Calculated properties

Compound & Symmetry & System & experiment & Method & Remark & Result \\
\hline
InAl$_2$Sc$_9$N$_{12}$ & C2/m & - & - & HSE03 & doubtful: it includes the strain energy of another functional's geometry & alloy formation enthalpy from the R$\bar{3}$m parent compounds Sc$_3$InN$_4$ and Sc$_3$AlN$_4$ 11.80 meV atom⁻¹ \\
phosphorus & - & 2D sheet & - & DFT-LDA & - & IP 6.33 eV \\
VMgPBr & P4/mmm & - & - & PW91 & doubtful & DOS near E$_F$ (about ±0.4 eV) 0.634 states/eV per atom \\
Hg$_3$Cd$_3$Se$_2$Te$_4$ & P1 & Cl on the Se site (site 1 of 2), substituted fraction x = 1/4 & - & r2SCAN+D3(BJ) & doubtful: it includes the strain energy of another functional's geometry & substitution energy E$_{sub}$ 0.21 eV \\
TaWSi4 & Cmmm & - & - & SevenNet-0 (machine-learned potential) & - & volume 14.4 Å³ per atom \\
Y2LuScO6 & R3 & - & - & GGA-PBE & - & ε$_s$ 18.1 \\
Heusler Ni$_2$MnSb (110) & Fm$\bar{3}$m & thickness t = 8.4 Å & - & WC & doubtful: it includes the strain energy of another functional's geometry & specific surface energy 1.10 J/m² \\
rutile HfO2 & P42/mnm & (001) surface, 9.7 Å film & HfO2 (phase not stated): electron affinity = 2.7 eV & GGA-PBE & - & conduction band minimum below the vacuum level 2.11 eV \\
Sc2InGaO6 & R3 & - & - & GGA-PBEsol & - & bulk modulus 185 GPa \\
ZnYAsO (100) & P4/nmm & thickness t = 4.0 Å & bulk ZnYAsO (P4/nmm): band gap = 1.9 eV (optical) & HSE06@PBE & - & calculated direct gap E$_g$,dir 1.735 eV \\
SO$_6$I$_2$ & C2/c & 2D sheet, 1-layer & - & PBE+D3(BJ) & - & energy of cleavage 0.23 J/m² \\
Cu$_3$Ag$_2$NaCl$_6$ & P31m & - & - & PBE+rVV10L & doubtful: it includes the strain energy of another functional's geometry & alloy formation enthalpy from the P3m1 parent compounds AgCuCl$_2$ and NaCuCl$_2$ -3.593 meV atom⁻¹ \\
LuYCl$_6$ & P$\bar{6}$ & neutral native Y interstitial, 24 atoms/cell & - & GGA-PBEsol & doubtful: it relaxed to a cell whose proportions differ from the given one's by over 8% & M$_{tot}$ per cell 1.519 Bohr magnetons; largest local magnetic moment (spin contribution) 0.595 Bohr magnetons \\
ordered CdAs$_{0.5}$P$_{1.5}$ & C2 & neutral P vacancy (next to 2 P), supercell size: 24 atoms, reference: pure elements & - & PET-MAD-S 1.6 (machine-learned potential) & - & E$_{form}$ 1.71 eV \\
1T-tantalum disulfide & - & 2D sheet, thickness of 3 layers & - & r²SCAN & - & calculated VBM–CBM gap 0.00 eV \\
Mn$_2$Ti & P6$_3$/mmc & Hf on the Ti site, with 8.33% hafnium & - & GGA-PBEsol & - & DOS near E$_F$ (about ±0.4 eV) 1.290 states/eV per atom \\